crystal; symmetry; case; functional; remark; result; experimental value
Ga3InTeSe3; P3m1; (0001)-plane biaxial strain: +1.5%; GW (G₀W₀@PBE); -; calculated band gap 0.53 eV; -
RuCo2Si6; P-3m1; -; DFT (PBEsol); -; density of states within about 0.2 eV of the Fermi level 0.351 states/eV per atom; -
rock-salt strontium monoselenide; Fm-3m; -2.4% uniaxial deformation along [001]; SevenNet-0 (machine-learned potential); -; "energy relative to the unstrained cell 4.681 meV/atom; uniaxial stress, positive in tension -2.084 GPa"; -
4H-stannic selenide; -; (0001)-plane biaxial strain: -4.5%; r2SCAN+D3(BJ); -; calculated smallest direct gap 0.787 eV; unstrained SnSe2 (P-3m1): smallest direct gap 1.62 eV (optical measurement)
Al3ScO6; Cm; +1% biaxial strain in (100), no Poisson relaxation; rigid-ion Morse (force field); -; "energy relative to the unstrained cell 0.863 meV/atom; mean in-plane stress, positive in tension 1.417 GPa"; -
WMoN2; P-3m1; -1% biaxial strain in the (0001) plane; DFT (PBEsol); -; volume 9.8 Å³ per atom; -
Au3AgSn4; R3; +1% biaxial strain in the (0001) plane; DFT (PBE); -; "density of states within about 0.2 eV of the Fermi level 0.460 states/eV per atom; energy relative to the unstrained cell 0.945 meV/atom; mean in-plane stress, positive in tension 0.669 GPa"; -
CSiO4; P21; -; MACE-MPA-0 (machine-learned potential); -; formation energy -1.95 eV per atom; -
CsK3Cl4; Pm-3m; -; PBE+D3; doubtful; volume 31.2 Å³ per atom; -
Ca2MnMoSb4; P-4m2; at 6 GPa; DFT (PBE); doubtful; magnetic moment 0.30 μB per atom; -
Sb3GaSe4Te2; -; two-dimensional structure; PBE0@PBE; doubtful; electron affinity 4.31 eV; -
BiRbO2; R-3m; -; DFT-LDA; -; electron effective mass 0.33 electron masses; -
Zn2Ti3TaSi2; Cmme; -; DFT (PBEsol); -; "density 7.282 g/cm³; mean distance to the nearest neighbour 2.711 Å; lattice constant a 7.748 Å; lattice constant b 10.98 Å; lattice constant c 5.483 Å"; -
WV3O8; Cmmm; -; DFT (PBEsol); -; volume 10.1 Å³ per atom; -
Mn2Cd3Mg3O8; Pmm2; -; r2SCAN meta-GGA; not the ground state; "density of states within about 0.4 eV of the Fermi level 0.038 states/eV per atom; spin polarisation near the Fermi level 69.21 %; largest spin moment on one atom 4.534 μB"; -
natroxalate (NaCO2); -; -; DFT (PBEsol); -; calculated smallest direct gap 3.390 eV; -